First-principles data

SrZnTeO5 in C2/c was studied in LDA (remark: doubtful: it includes the strain energy of another functional's geometry), where its ΔH<sub>f</sub> equals -2.08 eV/atom.
triclinic AuInSe<sub>2</sub> in P1 was studied in LDA (remark: doubtful: it includes the strain energy of another functional's geometry), where its ΔH<sub>f</sub> equals -0.22 eV/atom.
orthorhombic AsB<sub>3</sub>PSb in Imm2 was studied in vdW-DF (remark: without LO-TO splitting), where its top zone-centre optical mode equals 692 1/cm.
Zr4AsO2S in P-6m2 was studied in MACE-MPA-0 (machine-learned potential), where its ΔH<sub>f</sub> equals -1.76 eV/atom.
rhombohedral Au<sub>4</sub>Ni<sub>3</sub>Pt in R-3m was studied in PBEsol, where its density of states within about 0.4 eV of the Fermi energy equals 1.276 states/eV per atom, its spin polarization near the Fermi level equals -34.24 %, its Voigt–Reuss–Hill shear modulus equals 57.77 GPa, its isotropic Young's modulus in the Voigt–Reuss–Hill (VRH) scheme equals 158.2 GPa, its elastic tensor component C<sub>11</sub> equals 283.6 GPa and its elastic tensor component C<sub>12</sub> equals 169.0 GPa.
Within PBEsol+D3(BJ), trigonal Li<sub>2</sub>Se<sub>2</sub>Sr in P-3m1 is found to have a minimum optical phonon frequency ω<sub>min</sub> at the Γ point (imaginary modes negative) of 105.8 1/cm.
BN in P-6m2 (+1.5% uniaxial strain along [0001]) was studied in HSE06, where its theoretical bandgap energy equals 5.68 eV. Experiment gives unstrained BN (P-6m2) an optical gap of 6.04 eV (deep-UV cryogenic micro-photoluminescence of the exciton).
monoclinic GeMoO<sub>2</sub> in C2/m was studied in r2SCAN (remark: without LO-TO splitting), where its top zone-centre optical mode equals 595 1/cm.
BiSbTe5 in Cm was studied in rVV10 (remark: doubtful: the gap is so narrow that the bands may be inverted), where its electron band mass equals 0.18 m₀.
MnTl12 in Im-3 was studied in PBEsol, where its magnetization M equals 0.30 μ_B/atom.
Within PBEsol, tetragonal ordered AlAs<sub>0.4</sub>Sb<sub>0.6</sub> in I-4m2 (constrained to the Ga<sub>5</sub>As<sub>2</sub>Sb<sub>3</sub> lattice) is found to have a theoretical bandgap energy of 0.95 eV.
Within HSE12+SOC, monoclinic AsCuMgPY in Cm (remark: doubtful) is found to have an electron band mass of 0.45 m₀.
β-hafnium nitride bromide was studied in G0W0+BSE, where its binding energy E<sub>bind</sub> of the lowest momentum-direct exciton equals 0.459 eV and its BSE refractive index at 589 nm equals 2.423.
MgCd3SeTe3 in Pmm2 (-1% uniaxial strain along [010]) was studied in r2SCAN, where its minimum optical phonon frequency ω<sub>min</sub> at the Γ point (imaginary modes negative) equals 32.15 1/cm, its average electronic part of the relative permittivity equals 6.597 and its isotropically averaged refractive index n(λ → ∞) equals 2.568.
LiBeAs in P-6m2 was studied in M11-L, where its density of states within about 0.2 eV of the Fermi energy equals 0.176 states/eV per atom and its mean carrier speed at the Fermi energy equals 12.00 10⁵ m/s.
Within MS-PBEl, orthorhombic Al<sub>5</sub>TaTi<sub>2</sub> in Pmmm is found to have a density of states within about 0.2 eV of the Fermi energy of 0.388 states/eV per atom.
Within HSE06, tetragonal BiIn<sub>4</sub>Sb<sub>2</sub>Se in I-42m ((100) in-plane biaxial strain of +2%, no out-of-plane cell relaxation) is found to have a theoretical bandgap energy of 0.00 eV.
Within r2SCAN+D3(BJ), CdPbSeTe in P3m1 is found to have a minimum optical phonon frequency ω<sub>min</sub> at the Γ point (imaginary modes negative) of 13.35 1/cm.
Within OFR2, cubic antiperovskite OSnSr<sub>3</sub> is found to have a volume of 26.7 Å^3/atom.
Within PBEsol, BaZnGa in P4/nmm is found to have a volume of 26.0 Å^3/atom.
Within HSE06, SrPdSi in P63/mmc is found to have a density of states within about 0.2 eV of the Fermi energy of 0.717 states/eV per atom, an elastic tensor component C<sub>11</sub> of 91.41 GPa, an elastic tensor component C<sub>12</sub> of 106.5 GPa, an elastic tensor component C<sub>13</sub> of 42.29 GPa, an elastic tensor component C<sub>33</sub> of 76.95 GPa and an elastic tensor component C<sub>44</sub> of 24.58 GPa.
Within AM05, orthorhombic CaGePdRuSi in C222<sub>1</sub> is found to have a density of states within about 0.4 eV of the Fermi energy of 0.420 states/eV per atom.
Fr2CaTe2 in Ibam was studied in PET-MAD-S 1.6 (machine-learned potential), where its volume equals 51.0 Å^3/atom.
tetragonal AgCdCuSiTe<sub>4</sub> in I-4 was studied in TASK, where its electron band mass equals 0.13 m₀.
Within PBEsol, cubic copper(I) tetracyanoborate in P-43m (ε_[001] = -3%, uniaxial) is found to have a static dielectric constant κ of 3.4.
Within PBEsol, cristobalite-type germanium(IV) oxide in P4<sub>1</sub>2<sub>1</sub>2 is found to have a minimum optical phonon frequency ω<sub>min</sub> at the Γ point (imaginary modes negative) of 69.56 1/cm, an average electronic part of the relative permittivity of 2.986, an isotropically averaged refractive index n(λ → ∞) of 1.728 and a birefringence Δn (n<sub>e</sub> − n<sub>o</sub>) of -0.007. In the lab, GeO2 (P42/mnm) shows an electronic permittivity of 4.1 (in the basal plane). In the lab, GeO2 (hexagonal, P3121) shows a size of the birefringence of 0.04. In the lab, GeO2 (quartz, P3121) shows a refractive index of 1.735.
Ca2ZnTe3 in P6322 was studied in PBEsol (remark: doubtful: the cell and its end members may not have kept one structure), where its mixing energy relative to CaTe and ZnTe in the P63/mmc structure equals 88.03 meV per atom.
tetragonal lithium yttrium tetrafluoride in P4/mmm was studied in r2SCAN, where its volume equals 12.0 Å^3/atom. Measurements on LiYF4 (I41/a) find a volume of 11.93 Å³/atom (diffraction).
Within PET-OMat-S (machine-learned potential), rhombohedral BaSSeSr in R3m is found to have a directionally averaged lattice thermal conductivity κ<sub>L</sub> at room temperature of 3.429 W/(m·K), a 300 K lattice thermal conductivity (LTC) transverse to the c axis of 3.323 W/(m·K), a lattice contribution to the c-axis thermal conductivity at room temperature of 3.641 W/(m·K) and an average lattice thermal conductivity of the isotopically pure crystal at room temperature of 3.462 W/(m·K).
Within HSE06, rhombohedral cadmium hafnate in R-3 is found to have a minimum optical phonon frequency ω<sub>min</sub> at the Γ point (imaginary modes negative) of 103.2 1/cm.
Within r2SCAN, orthorhombic GaIn<sub>2</sub>N<sub>6</sub>Sc<sub>3</sub> in Amm2 is found to have an electron band mass of 0.39 m₀.
Within PBEsol, tetragonal SiZn<sub>4</sub> in I-42m (constrained to the Au<sub>4</sub>Si lattice) is found to have a minimum optical phonon frequency ω<sub>min</sub> at the Γ point (imaginary modes negative) of -45.79 1/cm.